CoNi4 (space group R-3m) was studied in SevenNet-0 (machine-learned potential), where its cell volume per atom equals 11 A^3/atom.

The (110) surface of Mg4Pt5Al (space group P4/mmm) (8.3 Å film) was studied in r2SCAN meta-GGA, where its work function φ equals 4.3 eV.

Cs_K in trigonal KNaCd2Sb2 (space group P-3m1, trigonal) (substituted fraction x = 1/4) was studied in HSE06 hybrid DFT, where its substitution energy equals 0.0 eV.

Within HSE06 hybrid DFT, a (10-10) film of Zr3Mn3Ge2Si (about 11 Å thick (on the ordered crystal's own axes), with Sn for the outermost Ge) is found to have a theoretical Eg of 0.0 eV.

A free-standing 2D crystal of rhombohedral Sb2SSe2 (space group R3m, rhombohedral) (thickness 1 layer) was studied in TASK, where its theoretical lowest direct bandgap equals 1.509 eV. Experimentally, Sb2SSe2 (alloy, Pnma) has a band gap of 1.25 eV (nanostructure, optical absorption).

Ru substituting for Ti in β-Al2TiO5 (space group Cmcm) (25% Ru) was studied in r2SCAN0, where its theoretical widest band gap in the vicinity of the Fermi level equals 3.279 eV, its theoretical HOMO-LUMO energy gap ΔEHL equals 3.279 eV, its net μ_spin per cell equals 2 μB and its highest spin magnetic moment among all atomic sites equals 1.312 μB.

Within TM, Nb_Sn in fluorite-type PtSn2 (substituted fraction x = 1/16) (remark: doubtful: it includes the strain energy of another functional's geometry) is found to have a substitution energy of 0.5 eV.

The (110) surface of ScAuAgGa (space group F-43m) (4.6 Å film) was studied in r2SCAN meta-GGA, where its work function φ equals 4.1 eV.

The (100) surface plane of orthorhombic CsLiCu2Br4 (space group I222, orthorhombic) (slab thickness = 9.8 Å) was studied in DFT-LDA, where its electron affinity equals 3.2 eV.

The (100) surface plane of tetragonal CaIr2In7 (space group I4/mmm, tetragonal) (slab thickness = 9.1 Å) was studied in optB88-vdW, where its work function φ equals 4.2 eV.

tetragonal SrCa2Ga2 (space group P4/mbm, tetragonal) was studied in MACE-MPA-0 (machine-learned potential) (remark: doubtful: it relaxed to a cell whose proportions differ from the given one's by over 8%), where its K0 equals 29 GPa.

Within HSE12s, Nb_V (6-fold site) in rhombohedral V7Ni6 (space group R-3m, rhombohedral) (substituted fraction x = 1/28) is found to have a DOS within ~0.4 eV of EF of 0.782 states/eV per atom.